compound & space group & case & theory & remark & result & expt. \\
\hline
hexagonal Zn$_2$La & P6/mmm, no. 191 & +1.5% shear strain between [1-100] and [0001] & PBE+D3 & - & DOS within ~0.2 eV of E$_F$ 0.842 states/eV per atom; Fermi-surface average of v$_F$ 3.980 10⁵ m/s; strain energy per atom 0.294 meV per atom; shear stress 0.296 GPa & - \\
monoclinic Bi$_5$Sb$_3$Se$_{12}$ & Pm, no. 6 & +5.4% shear strain between [100] and [010] & PBE+D3(BJ) & - & strain energy per atom 6.688 meV per atom; shear stress 1.449 GPa & - \\
hexagonal InGaBi$_2$S$_6$ & P$\bar{6}$m2, no. 187 & - & GLLB-SC & - & hole conductivity effective mass (directional harmonic mean) 0.738 m₀ & - \\
CdZnHg2Te4 & P-42m & +3% uniaxial strain along [001], other dimensions held & CHGNet 0.3.0 (machine-learned potential) & - & strain energy per atom 2.593 meV per atom; tension-positive uniaxial stress 0.746 GPa & - \\
trigonal BiCuPdAg & P3m1, no. 156 & - & RPBE & - & theoretical band gap 0.00 eV & - \\
hexagonal In$_4$O$_4$SeS & P$\bar{6}$m2, no. 187 & +0.5% biaxial strain in the (0001) plane & SevenNet-0 (machine-learned potential) & - & strain energy per atom 0.402 meV per atom; ⟨σ$_∥$⟩ (tension positive) 0.811 GPa & - \\
monoclinic NaKH$_2$S$_2$ & Pm, no. 6 & -1.5% biaxial strain in the (001) plane & PBE & without LO-TO splitting & highest-frequency Γ mode without LO–TO splitting 2570 1/cm & - \\
trigonal ordered W$_{0.125}$Mo$_{0.875}$N & P3m1, no. 156 & - & PBEsol & - & DOS within ~0.4 eV of E$_F$ 0.405 states/eV per atom & - \\
trigonal ordered Hf$_{0.25}$Zr$_{0.75}$Se$_2$ & P$\bar{3}$m1, no. 164 & +1.6% biaxial strain in the (0001) plane & optB88-vdW & - & strain energy per atom 5.398 meV per atom; ⟨σ$_∥$⟩ (tension positive) 2.045 GPa & - \\
SiSn & F-43m & - & r2SCAN & - & theoretical smallest valence-to-conduction band gap at the same k-point 1.102 eV & - \\
α-chromium & - & - & PBEsol & doubtful & compression modulus 281 GPa & bulk modulus = 152.3 GPa (bcc, 298 K, derived from single-crystal elastic constants) \\
tetragonal ordered Sn$_{0.5}$Ge$_{0.5}$ & I$\bar{4}$m2, no. 119 & +1.2% uniaxial strain along [110] & PBEsol & doubtful & strain energy per atom 1.117 meV per atom & - \\
monoclinic SnGe$_2$SiO$_8$ & P2/m, no. 10 & - & PBEsol & - & S-wave velocity of the polycrystalline material 4.617 km s⁻¹; Debye temperature from elastic constants 717.3 K & - \\
tetragonal indium & I4$_1$/amd, no. 141 & - & PET-MAD-S 1.6 (machine-learned potential) & - & cell volume per atom 26.9 Å³/atom & In (I4/mmm): volume = 26.02 Å³/atom (diffraction) \\
rhombohedral ordered CdS$_{0.5}$Se$_{0.5}$ & R3m, no. 160 & +1% biaxial strain in the (0001) plane & PBE+D3(BJ) & - & strain energy per atom 1.372 meV per atom; ⟨σ$_∥$⟩ (tension positive) 0.849 GPa & - \\
monoclinic ordered Ba$_{0.25}$Ca$_{0.75}$O & C2/m, no. 12 & -2.25% biaxial strain in the (010) plane, other dimensions held & HSE06@PBE & - & theoretical smallest valence-to-conduction band gap at the same k-point 4.705 eV & - \\
rhombohedral Cd$_2$Mg$_5$O$_7$ & R$\bar{3}$m, no. 166 & - & MACE-MPA-0 (machine-learned potential) & - & stiffness matrix element C44 69.57 GPa & - \\
tetragonal NbSnSr$_2$O$_6$ & P4/mmm, no. 123 & - & PBEsol & - & ΔE$_f$ -2.61 eV per atom & - \\
monoclinic Pt$_7$TiSi$_5$Ge$_3$ & Pm, no. 6 & +2.25% uniaxial strain along [100] & PBEsol & - & unit-cell parameter a 6.184 Å; lattice parameter b 3.604 Å; unit cell dimension c 11.15 Å; density 11.84 g cm⁻³; mean nearest-neighbor separation 2.463 Å; minimum first-shell distance around Pt 2.385 Å & - \\
β-manganese pyrovanadate & - & - & PBE & - & theoretical band gap 0.17 eV & band gap = 1.75 eV (beta, monoclinic thortveitite-like, powder, UV-vis diffuse reflectance) \\
AlOCl & - & sheet & PBEsol & - & mean in-plane stiffness (2D Young's modulus) 156.9 N/m & - \\
tetragonal Pt$_2$HfCo$_2$ & I4/mmm, no. 139 & - & r²SCAN+rVV10 & doubtful: it includes the strain energy of another functional's geometry & ΔE$_f$ -0.41 eV per atom & - \\
monoclinic AlFeMnAs & P2$_1$, no. 4 & +2% uniaxial strain along [100], other dimensions held & LAK & - & net magnetization 1.15 Bohr magnetons per atom & - \\
orthorhombic VNb$_2$HfO$_8$ & Cmmm, no. 65 & +1.6% uniaxial strain along [001], other dimensions held & PBEsol & - & DOS spin polarization near E$_F$ 65.61 %; largest local spin magnetic moment μ$_{spin}$ 1.515 μB; strain energy per atom 3.170 meV per atom; tension-positive uniaxial stress 5.835 GPa & - \\